Calculated properties

Crystal & Symmetry & experimental value & Functional & Volume [Å³/atom] \\
\hline
mercury(II) selenide & Pmn2₁ & HgSe (F-43m): volume 27.98 Å³/atom (diffraction) & PET-OMat-S (machine-learned potential) & 29 \\
Ti₇Co₆ & R3̄m & - & DFT (r2SCAN) & 13 \\
Sc₄Pb₃Ge₅ & Cm & - & PET-MAD-S 1.6 (machine-learned potential) & 21 \\
Ni₆TiSi₂Ge₂ & Amm2 & - & HSEsol & 12 \\